Computed values

Crystal & Space group & Case & Method & Result & experiment \\
\hline
monoclinic ZrTi₂SnTe₈ & C2/m & - & PBE+D3(BJ) & lattice constant a 12.59 Å; lattice constant b 7.814 Å; lattice constant c 9.232 Å; theoretical density 6.539 g/cc; average nearest-neighbor distance 2.795 Å; lattice parameter β (conventional cell) 132.1 degrees & - \\
trigonal PtSiCSn & P3m1 & under 3 GPa pressure & DFT (PBE) & lattice constant a 3.275 Å; lattice constant c 13.99 Å; theoretical density 9.040 g/cc; average nearest-neighbor distance 2.142 Å; minimum first-shell coordination distance d_min of Sn 2.104 Å; longest Sn bond length in the first coordination shell 2.741 Å & - \\
monoclinic Ni₄GeSi₃ & Pm & - & DFT (PBEsol) & lattice constant a 5.193 Å; lattice constant b 3.336 Å; lattice constant c 5.609 Å; theoretical density 6.692 g/cc; average nearest-neighbor distance 2.280 Å; lattice parameter β (conventional cell) 90.08 degrees & - \\
trigonal Ge₅Si & P3m1 & biaxial ε∥ = -1%, (0001) plane & DFT (PBEsol) & lattice constant a 3.951 Å; lattice constant c 9.801 Å; theoretical density 4.904 g/cc; average nearest-neighbor distance 2.420 Å; minimum first-shell coordination distance d_min of Si 2.403 Å; longest Si bond length in the first coordination shell 2.413 Å & - \\
rhombohedral Li₄Mg₂PbSn & R3̄m & under uniaxial strain of -1.5% in the [0001] direction & DFT (PBE) & lattice constant a 4.774 Å; lattice constant c 23.04 Å; theoretical density 4.408 g/cc; average nearest-neighbor distance 2.857 Å; minimum first-shell coordination distance d_min of Li 2.846 Å; longest Li bond length in the first coordination shell 2.925 Å & - \\
cubic PrCrO₃ & Pm3̄m & - & DFT (PBEsol) & lattice constant a 3.797 Å; theoretical density 7.310 g/cc; average nearest-neighbor distance 2.056 Å & a = 3.89 Å (diffraction); PrCrO3 (perovskite, Pnma): density 6.949 g/cm³ (from unit-cell volume) \\
rhombohedral HgSiSb₂ & R3m & under 1.5 GPa pressure & DFT (PBE) & lattice constant a 4.457 Å; lattice constant c 21.76 Å; theoretical density 6.286 g/cc; average nearest-neighbor distance 2.647 Å; minimum first-shell coordination distance d_min of Sb 2.558 Å; longest Sb bond length in the first coordination shell 2.831 Å & - \\
monoclinic Ga₂AlN₃ & Cm & biaxial ε∥ = +0.75%, (001) plane & DFT (PBE) & lattice constant a 11.82 Å; lattice constant b 3.211 Å; lattice constant c 7.530 Å; theoretical density 5.020 g/cc; average nearest-neighbor distance 1.934 Å; minimum first-shell coordination distance d_min of Al 1.899 Å & - \\
orthorhombic W₃MoS₈ & Imm2 & under uniaxial strain of +1% in the [100] direction & PBE+D3(BJ) & lattice constant a 3.184 Å; lattice constant b 24.19 Å; lattice constant c 5.449 Å; theoretical density 7.152 g/cc; average nearest-neighbor distance 2.402 Å; minimum first-shell coordination distance d_min of W 2.397 Å & - \\
VGe2Sb & R3m & -0.8% biaxial strain in the (0001) plane & DFT (PBEsol) & lattice constant a 3.603 Å; lattice constant c 20.23 Å; theoretical density 6.964 g/cc; average nearest-neighbor distance 2.565 Å; minimum first-shell coordination distance d_min of Ge 2.513 Å; longest Ge bond length in the first coordination shell 3.003 Å & - \\
rhombohedral AgCu₃O₂ & R3̄m & - & DFT (PBEsol) & lattice constant a 5.604 Å; theoretical density 6.643 g/cc; average nearest-neighbor distance 1.887 Å & - \\
tetragonal CaTiO₃ & I4/mcm & biaxial ε∥ = -1%, (001) plane & DFT (PBE) & lattice constant a 5.355 Å; lattice constant c 7.880 Å; theoretical density 3.996 g/cc; average nearest-neighbor distance 2.050 Å; minimum first-shell coordination distance d_min of Ca 2.433 Å; longest Ca bond length in the first coordination shell 2.678 Å & unstrained CaTiO3 (perovskite, Pnma): density 4 g/cm³ (specific gravity); unstrained CaTiO3 (tetragonal, I4/mcm): a = 5.498, c = 7.783 Å (high-temperature phase, between 1498 and 1634 K) \\